Relaxed structures from a DFT study of Sn on Mo's site in MoTe2 (P63/mmc)

They can include metastable forms and reference structures, such as a clean host or a free molecule. Learned potentials proposed many of the starting structures, and made any amorphous part.

A periodic cell (Mo37SnTe76, charge +2), relaxed in r2SCAN+rVV10:
114
Lattice="-12.3977 -9.2029 0 -14.1688 6.1353 0 -7.0844 0 -14.1809" pbc="T T T"
Te -28.236 -2.089 -12.48
Te -10.7 -2.112 -12.5
Te -21.258 -1.96 -12.486
Te -17.697 -1.976 -12.492
Te -12.476 0.98 -12.491
Te -17.641 4.029 -12.497
Te -17.497 -8.31 -12.419
Te -26.543 -5.131 -12.403
Te -23 -5.129 -12.416
Te -15.952 -5.134 -12.412
Te -19.484 -4.89 -12.421
Te -24.757 -2.053 -12.434
Te -14.179 -2.066 -12.407
Te -9.064 0.892 -12.417
Te -26.568 0.996 -12.424
Te -23.036 1.036 -12.429
Te -19.483 1.035 -12.4
Te -15.942 1.01 -12.432
Te -21.255 4.113 -12.412
Sn -19.478 -7.165 -10.634
Mo -15.719 -7.201 -10.626
Mo -28.351 -4.107 -10.626
Mo -24.757 -4.087 -10.625
Mo -14.168 -4.12 -10.625
Mo -21.333 -3.891 -10.626
Mo -17.629 -3.901 -10.625
Mo -9.009 -1.217 -10.626
Mo -26.529 -1.059 -10.625
Mo -22.999 -1.009 -10.625
Mo -19.47 -1.05 -10.626
Mo -15.973 -1.024 -10.626
Mo -12.381 -1.026 -10.625
Mo -14.166 1.995 -10.626
Mo -10.842 2.011 -10.625
Mo -24.815 2.057 -10.625
Mo -21.279 2.061 -10.626
Mo -17.68 2.069 -10.626
Mo -19.34 4.927 -10.623
Te -19.483 1.033 -8.852
Te -17.5 -8.309 -8.834
Te -23 -5.129 -8.835
Te -15.953 -5.135 -8.839
Te -12.398 -5.14 -8.826
Te -19.482 -4.896 -8.834
Te -28.237 -2.089 -8.771
Te -24.757 -2.053 -8.816
Te -14.18 -2.065 -8.843
Te -10.701 -2.11 -8.75
Te -21.257 -1.96 -8.764
Te -17.696 -1.975 -8.759
Te -9.06 0.893 -8.839
Te -23.035 1.036 -8.821
Te -15.943 1.01 -8.821
Te -12.476 0.98 -8.76
Te -17.639 4.027 -8.753
Te -21.255 4.111 -8.837
Te -14.145 4.072 -8.85
Te -19.479 -7.157 -5.353
Te -15.928 -7.155 -5.334
Te -12.394 -7.157 -5.317
Te -24.796 -4.085 -5.329
Te -21.256 -4.084 -5.34
Te -17.703 -4.085 -5.34
Te -14.163 -4.09 -5.329
Te -10.628 -4.096 -5.322
Te -23.029 -1.021 -5.323
Te -19.481 -1.018 -5.329
Te -15.934 -1.02 -5.331
Te -12.398 -1.024 -5.327
Te -8.857 -1.027 -5.341
Te -5.311 -1.026 -5.338
Te -21.256 2.043 -5.336
Te -17.712 2.044 -5.331
Te -10.63 2.048 -5.343
Te -14.171 2.052 -5.333
Te -15.936 5.117 -5.324
Mo -19.478 -5.111 -3.552
Mo -8.855 1.023 -3.552
Mo -14.168 -8.179 -3.525
Mo -23.024 -5.112 -3.54
Mo -15.937 -5.109 -3.537
Mo -12.397 -5.112 -3.522
Mo -8.852 -5.111 -3.53
Mo -24.792 -2.045 -3.522
Mo -21.253 -2.044 -3.536
Mo -17.707 -2.044 -3.539
Mo -14.169 -2.046 -3.532
Mo -10.623 -2.045 -3.536
Mo -7.086 -2.048 -3.542
Mo -19.484 1.027 -3.536
Mo -15.938 1.026 -3.535
Mo -12.399 1.028 -3.54
Mo -5.311 1.025 -3.549
Mo -17.71 4.089 -3.537
Mo -14.167 4.09 -3.532
Te -5.316 -1.019 -1.751
Te -7.085 2.049 -1.757
Te -15.947 -7.154 -1.741
Te -12.397 -7.158 -1.721
Te -24.79 -4.096 -1.735
Te -21.246 -4.094 -1.75
Te -17.712 -4.092 -1.745
Te -14.172 -4.088 -1.733
Te -10.622 -4.085 -1.733
Te -7.083 -4.086 -1.735
Te -23.017 -1.022 -1.731
Te -19.478 -1.021 -1.743
Te -15.941 -1.019 -1.74
Te -12.395 -1.016 -1.744
Te -8.85 -1.016 -1.749
Te -17.712 2.045 -1.741
Te -14.167 2.047 -1.736
Te -10.623 2.042 -1.75
Te -15.941 5.109 -1.735

A periodic cell (Mo37SnTe76, charge -2), relaxed in r2SCAN+rVV10:
114
Lattice="-12.3977 -9.2029 0 -14.1688 6.1353 0 -7.0844 0 -14.1809" pbc="T T T"
Te -28.253 -2.083 -12.466
Te -10.709 -2.106 -12.474
Te -17.704 -1.963 -12.474
Te -21.272 -1.945 -12.475
Te -15.94 1.022 -12.465
Te -12.477 0.987 -12.479
Te -17.645 4.036 -12.474
Te -17.53 -8.287 -12.42
Te -26.54 -5.131 -12.412
Te -22.997 -5.124 -12.413
Te -15.96 -5.129 -12.417
Te -19.485 -4.897 -12.424
Te -14.198 -2.064 -12.403
Te -24.755 -2.05 -12.435
Te -9.045 0.909 -12.422
Te -26.594 0.984 -12.434
Te -23.052 1.061 -12.43
Te -19.483 1.054 -12.408
Te -21.262 4.116 -12.413
Mo -15.756 -7.185 -10.634
Sn -19.487 -7.15 -10.635
Mo -28.332 -4.106 -10.636
Mo -24.762 -4.088 -10.638
Mo -14.19 -4.132 -10.634
Mo -21.314 -3.906 -10.638
Mo -17.639 -3.92 -10.635
Mo -8.984 -1.172 -10.636
Mo -26.528 -1.07 -10.636
Mo -23.008 -0.974 -10.636
Mo -19.487 -1.017 -10.637
Mo -15.974 -0.971 -10.636
Mo -12.406 -1.024 -10.634
Mo -24.862 2.036 -10.634
Mo -17.65 2.045 -10.637
Mo -14.194 1.99 -10.637
Mo -10.817 2.012 -10.637
Mo -21.277 2.075 -10.637
Mo -19.367 4.965 -10.636
Te -17.531 -8.289 -8.85
Te -22.998 -5.123 -8.863
Te -15.961 -5.13 -8.852
Te -14.199 -2.065 -8.865
Te -9.043 0.912 -8.852
Te -19.483 1.053 -8.867
Te -21.26 4.114 -8.858
Te -14.141 4.071 -8.863
Te -12.423 -5.155 -8.835
Te -19.484 -4.896 -8.847
Te -28.252 -2.085 -8.804
Te -24.754 -2.052 -8.838
Te -10.707 -2.105 -8.796
Te -17.703 -1.962 -8.797
Te -21.271 -1.948 -8.798
Te -15.939 1.023 -8.809
Te -12.477 0.989 -8.793
Te -23.049 1.06 -8.842
Te -17.644 4.035 -8.798
Te -19.477 -7.156 -5.361
Te -8.856 -1.027 -5.353
Te -10.63 2.048 -5.353
Te -15.929 -7.156 -5.342
Te -12.394 -7.158 -5.325
Te -24.797 -4.085 -5.339
Te -21.257 -4.082 -5.349
Te -17.702 -4.085 -5.35
Te -14.164 -4.09 -5.338
Te -10.63 -4.096 -5.335
Te -23.029 -1.02 -5.333
Te -19.481 -1.019 -5.343
Te -15.934 -1.019 -5.339
Te -12.399 -1.025 -5.342
Te -5.307 -1.025 -5.35
Te -21.255 2.042 -5.345
Te -17.711 2.045 -5.339
Te -14.17 2.054 -5.339
Te -15.934 5.116 -5.335
Mo -19.478 -5.108 -3.559
Mo -7.083 -2.045 -3.551
Mo -8.854 1.023 -3.561
Mo -5.31 1.024 -3.555
Mo -14.168 -8.181 -3.532
Mo -23.024 -5.111 -3.547
Mo -15.938 -5.109 -3.544
Mo -12.398 -5.11 -3.531
Mo -8.854 -5.111 -3.539
Mo -24.791 -2.046 -3.53
Mo -21.252 -2.041 -3.543
Mo -17.708 -2.044 -3.546
Mo -14.167 -2.045 -3.54
Mo -10.625 -2.044 -3.545
Mo -19.483 1.024 -3.544
Mo -15.938 1.026 -3.542
Mo -12.397 1.025 -3.548
Mo -17.709 4.091 -3.543
Mo -14.165 4.093 -3.537
Te -21.246 -4.093 -1.753
Te -8.849 -1.017 -1.756
Te -5.315 -1.02 -1.753
Te -10.62 2.042 -1.757
Te -7.084 2.049 -1.764
Te -15.946 -7.155 -1.745
Te -12.396 -7.159 -1.729
Te -24.788 -4.095 -1.736
Te -17.713 -4.091 -1.749
Te -14.171 -4.088 -1.737
Te -10.623 -4.085 -1.739
Te -7.082 -4.086 -1.745
Te -23.017 -1.021 -1.736
Te -19.477 -1.022 -1.747
Te -15.941 -1.019 -1.746
Te -12.394 -1.018 -1.747
Te -17.712 2.045 -1.747
Te -14.165 2.045 -1.741
Te -15.94 5.11 -1.736

A periodic cell (Mo37SnTe76, charge -1, atomic moments summing to 0.9 μB), relaxed in r2SCAN+rVV10:
114
Lattice="-12.3977 -9.2029 0 -14.1688 6.1353 0 -7.0844 0 -14.1809" pbc="T T T"
Te -28.211 -2.092 -12.489
Te -10.687 -2.094 -12.47
Te -21.248 -1.928 -12.474
Te -17.687 -1.934 -12.507
Te -15.915 1.023 -12.451
Te -12.45 0.993 -12.487
Te -17.62 4.041 -12.476
Te -17.503 -8.291 -12.424
Te -26.517 -5.132 -12.419
Te -22.984 -5.111 -12.408
Te -15.973 -5.139 -12.379
Te -19.472 -4.875 -12.428
Te -14.175 -2.061 -12.417
Te -24.741 -2.036 -12.432
Te -9.011 0.926 -12.426
Te -26.578 0.998 -12.443
Te -23.035 1.068 -12.433
Te -19.466 1.067 -12.415
Te -21.24 4.116 -12.412
Mo -15.707 -7.254 -10.635
Sn -19.473 -7.145 -10.631
Mo -28.294 -4.097 -10.636
Mo -24.758 -4.078 -10.637
Mo -14.155 -4.113 -10.635
Mo -21.296 -3.889 -10.636
Mo -17.67 -3.845 -10.635
Mo -8.959 -1.157 -10.634
Mo -26.522 -1.046 -10.636
Mo -22.993 -0.962 -10.636
Mo -19.448 -0.993 -10.636
Mo -15.951 -0.997 -10.636
Mo -12.4 -1.014 -10.634
Mo -24.843 2.036 -10.634
Mo -14.154 2 -10.636
Mo -10.792 2.009 -10.636
Mo -21.259 2.073 -10.634
Mo -17.642 2.05 -10.636
Mo -19.346 4.969 -10.634
Te -22.984 -5.11 -8.865
Te -15.972 -5.139 -8.891
Te -14.176 -2.061 -8.853
Te -19.464 1.066 -8.857
Te -21.239 4.115 -8.855
Te -14.118 4.071 -8.854
Te -17.499 -8.292 -8.842
Te -12.408 -5.139 -8.826
Te -19.471 -4.871 -8.839
Te -28.21 -2.093 -8.783
Te -10.688 -2.094 -8.797
Te -24.74 -2.037 -8.84
Te -21.248 -1.929 -8.797
Te -17.685 -1.934 -8.765
Te -9.013 0.928 -8.841
Te -15.915 1.023 -8.822
Te -12.45 0.994 -8.785
Te -23.033 1.066 -8.836
Te -17.618 4.04 -8.794
Te -19.479 -7.157 -5.359
Te -8.856 -1.027 -5.351
Te -10.629 2.049 -5.351
Te -15.931 -7.157 -5.343
Te -12.395 -7.157 -5.325
Te -24.797 -4.086 -5.339
Te -21.258 -4.083 -5.348
Te -17.704 -4.086 -5.349
Te -14.167 -4.09 -5.338
Te -10.63 -4.094 -5.335
Te -23.029 -1.022 -5.333
Te -19.483 -1.019 -5.341
Te -15.934 -1.019 -5.338
Te -12.399 -1.026 -5.341
Te -5.309 -1.027 -5.348
Te -21.256 2.041 -5.343
Te -17.711 2.044 -5.339
Te -14.171 2.051 -5.339
Te -15.936 5.113 -5.334
Mo -19.48 -5.109 -3.559
Mo -7.084 -2.047 -3.55
Mo -8.854 1.023 -3.56
Mo -5.311 1.023 -3.555
Mo -14.169 -8.181 -3.534
Mo -23.025 -5.111 -3.547
Mo -15.94 -5.11 -3.545
Mo -12.4 -5.109 -3.533
Mo -8.856 -5.112 -3.54
Mo -24.792 -2.046 -3.531
Mo -21.253 -2.042 -3.543
Mo -17.709 -2.043 -3.547
Mo -14.169 -2.045 -3.541
Mo -10.625 -2.044 -3.545
Mo -19.484 1.025 -3.544
Mo -15.939 1.026 -3.542
Mo -12.398 1.025 -3.549
Mo -17.71 4.09 -3.543
Mo -14.166 4.092 -3.538
Te -21.248 -4.095 -1.755
Te -17.714 -4.091 -1.751
Te -8.85 -1.017 -1.757
Te -5.316 -1.021 -1.754
Te -10.622 2.042 -1.758
Te -7.085 2.048 -1.764
Te -15.946 -7.155 -1.747
Te -12.397 -7.158 -1.733
Te -24.79 -4.095 -1.738
Te -14.173 -4.088 -1.739
Te -10.624 -4.086 -1.741
Te -7.085 -4.088 -1.745
Te -23.019 -1.022 -1.738
Te -19.478 -1.021 -1.75
Te -15.941 -1.02 -1.747
Te -12.396 -1.018 -1.75
Te -17.712 2.045 -1.747
Te -14.166 2.045 -1.743
Te -15.941 5.109 -1.739

A periodic cell (Mo37SnTe76, charge +1, atomic moments summing to 0.9 μB), relaxed in r2SCAN+rVV10 with forces of up to 0.15 eV/Å left:
114
Lattice="-12.3977 -9.2029 0 -14.1688 6.1353 0 -7.0844 0 -14.1809" pbc="T T T"
Te -28.24 -2.076 -12.485
Te -10.697 -2.101 -12.484
Te -21.26 -1.952 -12.497
Te -17.696 -1.962 -12.5
Te -12.483 0.995 -12.492
Te -17.648 4.048 -12.488
Te -17.51 -8.28 -12.44
Te -26.543 -5.118 -12.411
Te -23.003 -5.117 -12.424
Te -15.949 -5.122 -12.421
Te -19.482 -4.872 -12.432
Te -14.187 -2.055 -12.417
Te -24.757 -2.043 -12.444
Te -9.056 0.921 -12.428
Te -26.576 0.999 -12.441
Te -23.038 1.041 -12.438
Te -19.483 1.043 -12.415
Te -15.944 1.023 -12.448
Te -21.254 4.111 -12.421
Mo -15.737 -7.189 -10.636
Sn -19.476 -7.144 -10.634
Mo -28.342 -4.088 -10.636
Mo -24.76 -4.072 -10.636
Mo -14.17 -4.114 -10.635
Mo -21.336 -3.878 -10.636
Mo -17.625 -3.892 -10.637
Mo -8.981 -1.175 -10.635
Mo -26.532 -1.049 -10.637
Mo -22.997 -1.004 -10.636
Mo -19.474 -1.04 -10.637
Mo -15.976 -1.003 -10.635
Mo -12.4 -1.008 -10.635
Mo -24.83 2.04 -10.636
Mo -14.179 2.009 -10.636
Mo -10.831 2.02 -10.635
Mo -21.274 2.06 -10.636
Mo -17.68 2.066 -10.636
Mo -19.362 4.969 -10.636
Te -14.187 -2.055 -8.853
Te -19.483 1.041 -8.858
Te -14.146 4.084 -8.861
Te -17.507 -8.279 -8.83
Te -23.002 -5.116 -8.849
Te -15.951 -5.122 -8.85
Te -12.406 -5.138 -8.831
Te -19.482 -4.869 -8.839
Te -28.238 -2.076 -8.787
Te -10.697 -2.102 -8.787
Te -24.758 -2.042 -8.827
Te -21.26 -1.952 -8.776
Te -17.699 -1.962 -8.774
Te -9.057 0.92 -8.843
Te -23.038 1.041 -8.833
Te -15.945 1.023 -8.825
Te -12.484 0.996 -8.779
Te -17.649 4.048 -8.784
Te -21.253 4.111 -8.849
Te -19.48 -7.156 -5.361
Te -8.855 -1.027 -5.35
Te -10.631 2.048 -5.351
Te -15.93 -7.156 -5.342
Te -12.394 -7.158 -5.328
Te -24.797 -4.086 -5.338
Te -21.256 -4.084 -5.347
Te -17.705 -4.086 -5.348
Te -14.165 -4.09 -5.341
Te -10.627 -4.097 -5.336
Te -23.028 -1.022 -5.333
Te -19.482 -1.018 -5.339
Te -15.936 -1.02 -5.34
Te -12.398 -1.025 -5.341
Te -5.312 -1.025 -5.346
Te -21.255 2.042 -5.345
Te -17.712 2.045 -5.339
Te -14.172 2.052 -5.341
Te -15.937 5.116 -5.334
Mo -19.48 -5.112 -3.558
Mo -8.855 1.023 -3.56
Mo -5.314 1.024 -3.555
Mo -14.168 -8.179 -3.534
Mo -23.024 -5.113 -3.547
Mo -15.938 -5.11 -3.545
Mo -12.398 -5.112 -3.534
Mo -8.852 -5.113 -3.54
Mo -24.793 -2.046 -3.532
Mo -21.252 -2.044 -3.543
Mo -17.709 -2.045 -3.547
Mo -14.169 -2.047 -3.543
Mo -10.624 -2.046 -3.547
Mo -7.085 -2.049 -3.549
Mo -19.483 1.025 -3.543
Mo -15.939 1.026 -3.543
Mo -12.399 1.025 -3.55
Mo -17.711 4.09 -3.544
Mo -14.168 4.09 -3.539
Te -21.248 -4.093 -1.755
Te -17.713 -4.092 -1.752
Te -12.396 -1.019 -1.754
Te -8.852 -1.017 -1.757
Te -5.319 -1.019 -1.756
Te -10.624 2.042 -1.757
Te -7.087 2.048 -1.762
Te -15.948 -7.155 -1.747
Te -12.397 -7.157 -1.731
Te -24.792 -4.095 -1.742
Te -14.173 -4.088 -1.743
Te -10.623 -4.086 -1.743
Te -7.083 -4.087 -1.743
Te -23.02 -1.021 -1.739
Te -19.478 -1.021 -1.749
Te -15.941 -1.02 -1.749
Te -17.711 2.046 -1.747
Te -14.167 2.046 -1.744
Te -15.942 5.111 -1.741

A periodic cell (Mo17SnTe36, atomic moments summing to 1.7 μB), relaxed in r2SCAN+rVV10 with forces of up to 0.16 eV/Å left:
54
Lattice="10.6266 0 0 5.3133 9.2029 0 0 0 14.1809" pbc="T T T"
Te 1.946 0.889 1.636
Te 5.438 0.971 1.662
Te 10.706 4.176 1.74
Te 5.32 7.097 1.747
Te 8.94 7.082 1.691
Te 12.411 7.154 1.689
Te 8.863 0.872 1.785
Te 7.143 4.039 1.788
Te 3.529 4.056 1.768
Mo 3.694 1.932 3.453
Mo 5.342 5.059 3.543
Mo 7.189 8.051 3.457
Mo 10.667 8.172 3.54
Mo 7.037 1.984 3.592
Mo 8.849 5.163 3.599
Mo 12.415 5.252 3.561
Mo 14.115 8.031 3.577
Sn 10.141 2.34 3.796
Te 1.752 0.996 5.116
Te 3.527 4.01 5.268
Te 5.368 7.112 5.309
Te 5.289 0.987 5.394
Te 7.097 4.058 5.373
Te 8.865 7.205 5.378
Te 12.384 7.161 5.43
Te 8.651 0.791 5.589
Te 10.673 4.39 5.572
Te 3.532 2.032 8.856
Te 7.075 2.04 8.861
Te 10.627 2.033 8.854
Te 5.305 5.101 8.855
Te 8.842 5.105 8.861
Te 12.402 5.102 8.865
Te 7.076 8.175 8.857
Te 10.62 8.172 8.861
Te 14.171 8.163 8.867
Mo 8.857 1.018 10.645
Mo 10.626 4.082 10.647
Mo 1.772 1.012 10.659
Mo 5.31 1.018 10.653
Mo 3.545 4.077 10.655
Mo 7.077 4.085 10.652
Mo 5.318 7.144 10.657
Mo 12.398 7.149 10.654
Mo 8.85 7.151 10.652
Te 7.087 2.035 12.441
Te 10.622 2.035 12.445
Te 8.85 5.096 12.44
Te 12.393 5.098 12.443
Te 10.622 8.167 12.44
Te 14.167 8.173 12.442
Te 3.54 2.03 12.454
Te 5.309 5.096 12.454
Te 7.081 8.164 12.454

A periodic cell (Mo17SnTe36, charge -1, atomic moments summing to 0.9 μB), relaxed in r2SCAN+rVV10 with forces of up to 0.11 eV/Å left:
54
Lattice="10.6266 0 0 5.3133 9.2029 0 0 0 14.1809" pbc="T T T"
Te 1.888 0.895 1.626
Te 12.376 7.179 1.634
Te 5.382 0.979 1.652
Te 10.687 4.212 1.718
Te 5.275 7.097 1.727
Te 8.898 7.102 1.709
Te 8.805 0.86 1.767
Te 3.47 4.045 1.777
Te 7.09 4.058 1.786
Mo 3.661 1.914 3.462
Mo 5.275 5.086 3.532
Mo 12.371 5.318 3.544
Mo 7.117 8.05 3.459
Mo 10.663 8.183 3.53
Mo 6.986 1.988 3.576
Mo 8.85 5.153 3.577
Mo 14.05 7.999 3.557
Sn 10.12 2.343 3.734
Te 1.702 0.988 5.106
Te 3.461 4.008 5.244
Te 7.057 4.077 5.339
Te 5.316 7.12 5.307
Te 8.833 7.195 5.337
Te 5.268 0.989 5.393
Te 8.631 0.8 5.526
Te 10.656 4.384 5.531
Te 12.356 7.181 5.458
Te 3.53 2.036 8.845
Te 7.074 2.045 8.849
Te 10.627 2.04 8.845
Te 5.303 5.105 8.842
Te 8.84 5.112 8.849
Te 7.075 8.181 8.845
Te 12.399 5.108 8.852
Te 10.616 8.178 8.855
Te 14.169 8.17 8.853
Mo 1.772 1.016 10.649
Mo 5.308 1.027 10.644
Mo 8.853 1.023 10.634
Mo 3.542 4.084 10.642
Mo 7.076 4.089 10.642
Mo 10.622 4.092 10.637
Mo 5.316 7.149 10.642
Mo 8.844 7.157 10.642
Mo 12.396 7.156 10.641
Te 3.537 2.04 12.446
Te 7.086 2.041 12.434
Te 10.619 2.041 12.435
Te 5.307 5.103 12.444
Te 8.847 5.104 12.433
Te 12.391 5.107 12.431
Te 7.077 8.17 12.446
Te 10.619 8.175 12.429
Te 14.166 8.18 12.428

A periodic cell (Mo37SnTe76, charge +1, atomic moments summing to 0.7 μB), relaxed in r2SCAN+rVV10:
114
Lattice="-12.3977 -9.2029 0 -14.1688 6.1353 0 -7.0844 0 -14.1809" pbc="T T T"
Te -19.585 -4.923 -12.452
Te -10.733 -2.13 -12.525
Te -21.297 -1.96 -12.481
Te -12.497 0.952 -12.527
Te -17.643 3.989 -12.481
Te -17.576 -8.39 -12.448
Te -15.968 -5.155 -12.417
Te -26.562 -5.148 -12.424
Te -23.028 -5.129 -12.414
Te -28.318 -2.085 -12.431
Te -24.804 -2.064 -12.443
Te -17.719 -2.055 -12.443
Te -14.198 -2.099 -12.416
Te -9.024 0.908 -12.387
Te -26.601 0.978 -12.432
Te -23.066 1.028 -12.439
Te -19.489 0.999 -12.425
Te -15.943 0.974 -12.448
Te -21.251 4.065 -12.423
Mo -9.01 -1.223 -10.686
Mo -10.859 1.976 -10.675
Mo -15.847 -7.188 -10.598
Mo -28.346 -4.147 -10.628
Mo -24.804 -4.099 -10.637
Mo -14.193 -4.147 -10.624
Mo -17.67 -4.032 -10.6
Mo -21.337 -3.896 -10.617
Mo -26.556 -1.064 -10.629
Mo -23.05 -1.009 -10.638
Mo -19.503 -1.046 -10.628
Mo -15.961 -1.042 -10.634
Mo -12.398 -1.036 -10.649
Mo -24.847 2.044 -10.639
Mo -21.277 2.016 -10.64
Mo -17.686 2.002 -10.637
Mo -14.168 1.983 -10.641
Mo -19.349 4.914 -10.618
Sn -18.906 -6.842 -10.501
Te -8.886 0.99 -9.108
Te -23.03 -5.159 -8.87
Te -14.181 -2.081 -8.854
Te -21.285 4.075 -8.871
Te -12.414 -5.151 -8.829
Te -15.945 -5.14 -8.797
Te -28.285 -2.095 -8.807
Te -24.794 -2.069 -8.826
Te -10.696 -2.085 -8.788
Te -17.707 -2.018 -8.801
Te -21.308 -1.938 -8.776
Te -23.064 1.032 -8.839
Te -19.492 1.011 -8.846
Te -15.933 0.981 -8.83
Te -12.455 0.96 -8.783
Te -17.63 3.966 -8.776
Te -14.155 4.047 -8.845
Te -17.48 -8.444 -8.694
Te -19.575 -4.811 -8.688
Te -19.477 -7.156 -5.346
Te -15.93 -7.15 -5.325
Te -12.396 -7.157 -5.321
Te -24.799 -4.088 -5.329
Te -21.261 -4.081 -5.333
Te -17.7 -4.084 -5.332
Te -14.167 -4.087 -5.327
Te -10.63 -4.093 -5.33
Te -23.032 -1.021 -5.326
Te -19.484 -1.02 -5.332
Te -15.939 -1.019 -5.329
Te -12.401 -1.023 -5.332
Te -8.856 -1.017 -5.347
Te -5.31 -1.031 -5.328
Te -21.258 2.042 -5.337
Te -17.712 2.044 -5.327
Te -10.62 2.044 -5.346
Te -14.171 2.054 -5.331
Te -15.939 5.116 -5.324
Mo -14.167 -8.178 -3.526
Mo -23.025 -5.116 -3.54
Mo -19.479 -5.108 -3.549
Mo -15.937 -5.106 -3.528
Mo -12.398 -5.109 -3.527
Mo -8.857 -5.111 -3.534
Mo -24.795 -2.045 -3.525
Mo -21.257 -2.039 -3.534
Mo -17.712 -2.041 -3.534
Mo -14.169 -2.041 -3.532
Mo -10.624 -2.04 -3.543
Mo -7.092 -2.047 -3.544
Mo -19.486 1.024 -3.536
Mo -15.938 1.025 -3.534
Mo -12.395 1.026 -3.544
Mo -8.852 1.023 -3.547
Mo -5.312 1.026 -3.542
Mo -17.709 4.089 -3.529
Mo -14.168 4.092 -3.528
Te -7.086 2.051 -1.752
Te -15.941 -7.157 -1.736
Te -12.395 -7.155 -1.727
Te -24.789 -4.096 -1.737
Te -21.25 -4.092 -1.748
Te -17.716 -4.088 -1.738
Te -14.169 -4.083 -1.732
Te -10.624 -4.083 -1.738
Te -7.087 -4.087 -1.74
Te -23.023 -1.018 -1.732
Te -19.484 -1.02 -1.739
Te -15.942 -1.018 -1.738
Te -12.392 -1.017 -1.744
Te -8.855 -1.019 -1.747
Te -5.322 -1.023 -1.749
Te -17.713 2.04 -1.741
Te -14.164 2.043 -1.738
Te -10.622 2.04 -1.75
Te -15.94 5.116 -1.729

A periodic cell (Mo37SnTe76, charge +1, atomic moments summing to 0.7 μB), relaxed in r2SCAN+rVV10:
114
Lattice="-12.3977 -9.2029 0 -14.1688 6.1353 0 -7.0844 0 -14.1809" pbc="T T T"
Te -19.562 -4.814 -12.509
Te -31.671 -2.242 -12.515
Te -28.285 -2.056 -12.455
Te -10.699 -2.074 -12.499
Te -17.698 -1.991 -12.455
Te -21.288 -1.908 -12.484
Te -12.464 0.994 -12.504
Te -17.628 4.016 -12.49
Te -26.548 -5.116 -12.424
Te -23.019 -5.108 -12.408
Te -15.941 -5.112 -12.444
Te -14.173 -2.052 -12.42
Te -24.789 -2.031 -12.444
Te -26.578 1.016 -12.436
Te -19.477 1.047 -12.426
Te -15.93 1.018 -12.442
Te -23.051 1.064 -12.435
Te -21.258 4.102 -12.414
Te -8.932 0.987 -12.264
Mo -15.82 -7.157 -10.636
Sn -18.898 -6.805 -10.643
Mo -28.341 -4.104 -10.635
Mo -24.792 -4.062 -10.635
Mo -14.175 -4.101 -10.634
Mo -17.651 -3.986 -10.636
Mo -21.335 -3.859 -10.637
Mo -8.991 -1.188 -10.631
Mo -26.549 -1.031 -10.634
Mo -23.041 -0.97 -10.634
Mo -19.483 -1.002 -10.635
Mo -15.941 -1.008 -10.634
Mo -12.387 -1.001 -10.633
Mo -17.678 2.047 -10.634
Mo -14.158 2.022 -10.634
Mo -10.841 2.015 -10.633
Mo -24.832 2.076 -10.633
Mo -21.261 2.054 -10.634
Mo -19.341 4.949 -10.636
Te -8.94 0.984 -8.993
Te -23.019 -5.105 -8.863
Te -21.254 4.102 -8.855
Te -17.51 -8.376 -8.764
Te -15.943 -5.113 -8.827
Te -12.408 -5.12 -8.831
Te -19.563 -4.822 -8.769
Te -28.287 -2.055 -8.815
Te -14.173 -2.053 -8.847
Te -10.7 -2.075 -8.766
Te -24.789 -2.031 -8.825
Te -17.697 -1.994 -8.815
Te -21.287 -1.912 -8.786
Te -19.476 1.045 -8.842
Te -15.93 1.018 -8.827
Te -12.466 0.994 -8.763
Te -23.05 1.063 -8.833
Te -17.628 4.017 -8.78
Te -14.15 4.089 -8.846
Te -19.48 -7.158 -5.354
Te -8.857 -1.017 -5.352
Te -10.623 2.044 -5.355
Te -15.936 -7.153 -5.336
Te -12.4 -7.155 -5.329
Te -24.803 -4.087 -5.338
Te -21.261 -4.082 -5.343
Te -17.705 -4.086 -5.341
Te -14.17 -4.089 -5.334
Te -10.634 -4.092 -5.336
Te -23.035 -1.02 -5.335
Te -19.485 -1.018 -5.34
Te -15.942 -1.019 -5.338
Te -12.404 -1.024 -5.34
Te -5.312 -1.026 -5.337
Te -21.258 2.043 -5.344
Te -17.714 2.047 -5.336
Te -14.176 2.053 -5.34
Te -15.942 5.115 -5.333
Mo -23.028 -5.115 -3.551
Mo -19.483 -5.11 -3.556
Mo -10.628 -2.04 -3.55
Mo -7.092 -2.046 -3.551
Mo -12.401 1.026 -3.553
Mo -8.856 1.024 -3.555
Mo -14.172 -8.178 -3.536
Mo -15.943 -5.111 -3.538
Mo -12.401 -5.11 -3.532
Mo -8.859 -5.111 -3.543
Mo -24.799 -2.044 -3.534
Mo -21.258 -2.04 -3.545
Mo -17.715 -2.043 -3.544
Mo -14.174 -2.042 -3.542
Mo -19.487 1.025 -3.543
Mo -15.943 1.025 -3.542
Mo -5.315 1.027 -3.547
Mo -17.712 4.091 -3.537
Mo -14.175 4.091 -3.537
Te -21.253 -4.091 -1.756
Te -12.397 -1.016 -1.753
Te -8.856 -1.017 -1.756
Te -5.321 -1.021 -1.753
Te -10.627 2.042 -1.759
Te -7.088 2.051 -1.757
Te -15.942 -7.157 -1.74
Te -12.4 -7.157 -1.734
Te -24.793 -4.098 -1.748
Te -17.718 -4.089 -1.747
Te -14.176 -4.083 -1.744
Te -10.623 -4.082 -1.747
Te -7.087 -4.087 -1.748
Te -23.025 -1.018 -1.743
Te -19.485 -1.021 -1.749
Te -15.946 -1.019 -1.746
Te -17.714 2.044 -1.746
Te -14.168 2.043 -1.745
Te -15.942 5.119 -1.736
